{"compound": "Sr2SnS3", "space_group": "No. 15", "method": "HSE06", "remark": "doubtful", "hole mass (harmonic mean over directions) [m_e]": 0.524}
{"compound": "Mg2Be3S4Se", "space_group": "No. 44", "method": "PET-MAD-S 1.6 (machine-learned potential)", "lowest optical phonon at the zone centre (negative if imaginary) [cm⁻¹]": 68.53}
{"compound": "SrRu2GeAs", "space_group": "No. 107", "method": "LDA", "volume [Å³/atom]": 18.3}
{"compound": "Cs2Na2CdP2", "space_group": "No. 166", "method": "PBEsol", "lowest optical phonon at the zone centre (negative if imaginary) [cm⁻¹]": 38.19}
{"compound": "V3Al", "space_group": "No. 123", "method": "r²SCAN+rVV10", "theoretical band gap [eV]": 0.00, "observed": "V3Al (phase not stated): band gap 0 eV (a metal, no gap)"}
{"compound": "Y2SiTe", "space_group": "No. 141", "system": "on the lattice of Y2SiSe", "method": "PBEsol", "resistivity from phonons at 300 K (in the basal plane) [μΩ cm]": 28.23, "resistivity from phonons at 300 K (along c) [μΩ cm]": 26.15, "electron-phonon coupling constant λ": 0.133, "electrons' mean free path at 300 K [nm]": 18.44}
{"compound": "Sc4Zn3Ga", "space_group": "No. 166", "method": "PET-MAD-S 1.6 (machine-learned potential)", "bulk modulus [GPa]": 73}
{"compound": "rutile germanium dioxide", "space_group": "No. 136", "system": "+1% uniaxial strain along [110]", "method": "rigid-ion Morse (force field)", "volume [Å³/atom]": 9.5, "observed": "unstrained GeO2 (P42/mnm): volume 9.26 Å³/atom (diffraction)"}
{"compound": "LiSb3O4Cl2", "space_group": "No. 38", "method": "HSE06", "remark": "without LO-TO splitting", "highest zone-center phonon frequency [cm-1]": 586}
{"compound": "CaZn3S2Se2", "space_group": "No. 38", "method": "LDA", "formation energy [eV/atom]": -1.00}
{"compound": "LaZrCu2Sb2", "space_group": "No. 164", "method": "HSE06", "remark": "without LO-TO splitting", "highest zone-center phonon frequency [cm-1]": 232}
{"compound": "Ca3SeC3", "space_group": "No. 187", "system": "-2.25% uniaxial strain along [0001], other dimensions held", "method": "SG4", "theoretical band gap [eV]": 1.05}
{"compound": "MgPt6Pd", "space_group": "Fm-3m", "method": "PET-OMAD-S (machine-learned potential)", "bulk modulus [GPa]": 235}
{"compound": "CuAu3Ag8", "space_group": "No. 12", "method": "EAM (force field)", "elastic Debye temperature [K]": 222.9}
{"compound": "Ba2Er2O5", "space_group": "C2/m", "system": "+1.5% biaxial strain in the (010) plane", "method": "PBEsol", "volume [Å³/atom]": 16.9}
{"compound": "InSb-IV", "space_group": "Cmcm", "method": "PBEsol", "density of states within about 0.4 eV of the Fermi level [states/eV per atom]": 0.379}
{"compound": "Cd2Ge2AsP3", "space_group": "No. 5", "system": "-1% uniaxial strain along [100]", "method": "r2SCAN", "remark": "without LO-TO splitting", "highest zone-center phonon frequency [cm-1]": 379}
{"compound": "TaIr", "space_group": "No. 123", "system": "+0.5% uniaxial strain along [100]", "method": "LDA", "volume [Å³/atom]": 15.3, "observed": "unstrained TaIr (Pmma): volume 15.47 Å³/atom (diffraction)"}
{"compound": "FePd2Cu", "space_group": "No. 69", "method": "r2SCAN", "lattice constant a [Å]": 5.570, "lattice constant b [Å]": 5.571, "lattice constant c [Å]": 6.958, "density [g/cm³]": 10.22, "mean distance to the nearest neighbour [Å]": 2.628, "mean distance from Cu to its 12 nearest neighbours [Å]": 2.680}
{"compound": "YGa2AlN4", "space_group": "Pmm2", "system": "on the lattice of ScGa2AlN4", "method": "PBEsol", "lowest optical phonon at the zone centre (negative if imaginary) [cm⁻¹]": 101.2, "mean electronic relative permittivity": 6.235, "long-wavelength refractive index (mean over directions)": 2.497}
{"compound": "Hf2PbC (hafnium lead carbide)", "space_group": "No. 194", "system": "+0.75% biaxial strain in the (0001) plane", "method": "r2SCAN", "lowest optical phonon at the zone centre (negative if imaginary) [cm⁻¹]": 45.11}
{"compound": "Al5As3P2", "space_group": "R3m", "method": "PBEsol", "volume [Å³/atom]": 21.9}
{"compound": "Pt3S5O", "space_group": "R3", "method": "r²SCAN+D3(BJ)", "hole mass (harmonic mean over directions) [m_e]": 0.845, "highest zone-centre vibration of the computed cell [cm⁻¹]": 430.4, "energy of mixing from PtO2 and PtS2 in the P-3m1 structure [meV/atom]": 33.84}
{"compound": "RbAlO2 (rubidium aluminate)", "space_group": "No. 122", "method": "HSE06", "theoretical smallest direct gap [eV]": 5.607}
{"compound": "HfMoSe2Te2", "space_group": "No. 187", "method": "rev-vdW-DF2", "volume [Å³/atom]": 24.5}
{"compound": "Sc2Ru3Sn", "space_group": "No. 65", "method": "HSE12s", "density of states within about 0.2 eV of the Fermi level [states/eV per atom]": 0.403}
{"compound": "Be2Cd2HgSe5", "space_group": "No. 160", "method": "PBEsol", "formation energy [eV/atom]": -0.47}
{"compound": "PbHg3S4", "space_group": "No. 121", "method": "MACE-MPA-0 (machine-learned potential)", "volume [Å³/atom]": 29.2}
{"compound": "Ag2HgSiSe4", "space_group": "Pmn21", "method": "PBEsol", "volume [Å³/atom]": 25.0}
{"compound": "AgAuTe2", "space_group": "No. 156", "method": "r2SCAN", "resistivity times mean free path, ρλ (in the basal plane) [10⁻¹⁶ Ω m²]": 13.26, "resistivity times mean free path, ρλ (along c) [10⁻¹⁶ Ω m²]": 17.99}
{"compound": "Mg2PbS3", "space_group": "No. 164", "method": "SCAN+rVV10", "hole mass (harmonic mean over directions) [m_e]": 0.411}
{"compound": "Pd5Pb", "space_group": "No. 155", "method": "HSE06", "density of states within about 0.2 eV of the Fermi level [states/eV per atom]": 0.411}